First-principles data

We ran PBEsol+DMFT on tetragonal Fe-Ir-Ga compound Fe$_{3}$Ir$_{4}$Ga (P4/mmm) and found that its computed energy band gap is 0.00 eV.

When cubic Pd-Al compound PdAl$_{2}$ (Fm$\bar{3}$m) is calculated with HSEsol, the computed energy band gap is 0.00 eV.

We ran HSE06 hybrid DFT on hexagonal sodium iridium boride NaIr$_{3}$B (P6/mmm) and found that its computed energy band gap is 0.00 eV.

We ran BEEF-vdW on tetragonal indium gallium aluminum arsenide In$_{2}$GaAlAs$_{4}$ (P$\bar{4}$m2) and found that its computed energy band gap is 0.00 eV.

We ran HSE06 hybrid DFT on monoclinic barium calcium strontium fluoride BaCa$_{2}$Sr$_{3}$F$_{6}$ (C2/m) and found that its computed energy band gap is 0.00 eV.

When hexagonal zinc telluride ZnTe (P6$_{4}$22) (sheared by +4.5% between the [0001] and [1$\bar{1}$00] axes) is calculated with HSE06 hybrid DFT, the computed energy band gap is 1.26 eV. In experiments on unstrained ZnTe (F-43m), the band gap is 2.26 eV.

We ran PBE0 on tetragonal Ag$_{2}$ZnGeTe$_{4}$ (I$\bar{4}$) (sheared by +1.2% between the [100] and [001] axes) and found that its computed energy band gap is 1.45 eV.

When orthorhombic V-Fe compound V$_{5}$Fe (Cmmm) is calculated with HSE03+SOC, the computed energy band gap is 0.00 eV.

When rhombohedral magnesium cadmium tin oxide MgCdSn$_{2}$O$_{6}$ (R3) is calculated with B3PW91, the computed energy band gap is 3.42 eV.

When monoclinic strontium gallium oxide SrGa$_{2}$O$_{4}$ (P2$_{1}$/m) (at the lattice parameters of SrIn$_{2}$O$_{4}$) is calculated with HSE06 hybrid DFT, the computed energy band gap is 3.65 eV. When unstrained SrGa2O4 (phase not stated) is measured, the optical gap is 4.7 eV (optical absorption).

When cubic tantalum ruthenium arsenide TaRuAs (F$\bar{4}$3m) (-1.5% isotropic strain within the (111) plane) is calculated with MGGAC, the computed energy band gap is 0.85 eV.

We ran B3LYP+SOC on tetragonal ordered Mg$_{0.5}$Hg$_{0.5}$Te (P$\bar{4}$m2) (ε$_{biax}$ = +1% in the (001) plane, all other strains zero) and found that its computed energy band gap is 1.16 eV.